First-principles data

PBE+D3(BJ) gives HfNBr [#59] (P = 2 GPa) a length of lattice vector a of 3.534 angstrom, a length of lattice vector b of 4.088 angstrom, a unit cell dimension c of 8.254 angstrom, a crystal density of 7.587 g/cm³, an average nearest-neighbour interatomic distance of 2.313 angstrom and a shortest Hf–X distance (X in the first shell) of 2.114 angstrom. Measurements on HfNBr (Pmmn) find a = 3.561, b = 4.117, c = 8.644 Å (diffraction, on the paper's own axes). PBE gives RuHfSr2O6 [#124] a crystal density of 6.939 g/cm³, an average nearest-neighbour interatomic distance of 2.144 angstrom, a length of lattice vector a of 5.683 angstrom and a unit cell dimension c of 8.161 angstrom. PBE predicts that ferroelectric LiNbO3 [R3c] (-1.5% uniaxial strain along [11-20]) has an energy difference ΔE with respect to the unstrained lattice of 1.177 meV atom⁻¹ and a tension-positive uniaxial stress of -2.335 GPa. GFN1-xTB (tight binding) predicts that ordered Si0.25Ge0.75 [#115] (-3% (001) biaxial strain) has a V/N of 23.0 Å³/atom. PBE predicts that InAg6Si [#123] (+0.5% (001) biaxial strain) has a V/N of 18.2 Å³/atom. PBEsol gives NiNbSi [#216] a N(E) within ~0.2 eV of E_F of 0.933 states/eV per atom and a mean Fermi velocity ⟨v_F⟩ of 3.124 10⁵ m/s. MACE-MPA-0 (machine-learned potential) gives ordered CdW0.5Mo0.5O4 [#3] a softest optical mode frequency at q = 0 (negative if unstable) of 79.99 cm^-1. MACE-MPA-0 (machine-learned potential) predicts that AlIn6As7 [#8] (uniaxially strained by +1.6% along [100], zero transverse strain) has an energy difference ΔE with respect to the unstrained lattice of 1.721 meV atom⁻¹ and a tension-positive uniaxial stress of 1.182 GPa. PET-OMat-S (machine-learned potential) predicts that Sn2Ag3Ni3 [#25] has a bulk modulus K of 103 GPa. PBEsol gives Hf3Nb2 [P3m1] a V/N of 20.1 Å³/atom. PBE predicts that PbCu3Mn2Nd [#62] has a length of lattice vector a of 8.691 angstrom, a length of lattice vector b of 5.223 angstrom and a unit cell dimension c of 10.83 angstrom. PBE0@PBE gives NaO3Br [#198] a calculated band gap E_g of 6.93 eV. When it is measured, the optical gap is 4.85 eV (single crystal, fundamental absorption, indirect transitions, optical absorption). PBEsol predicts that In4Ga3As3Sb4 [Cm] has a formation energy from the elements of -0.13 eV per atom. GFN1-xTB (tight binding) predicts that ordered CoNiGe0.5Si1.5 [#6] has a bulk modulus K of 125 GPa. PBEsol predicts that Nb2V2ZrN5 [#44] has a V/N of 10.0 Å³/atom. r2SCAN gives Mo3Ta3C2N [#143] a V/N of 13.0 Å³/atom.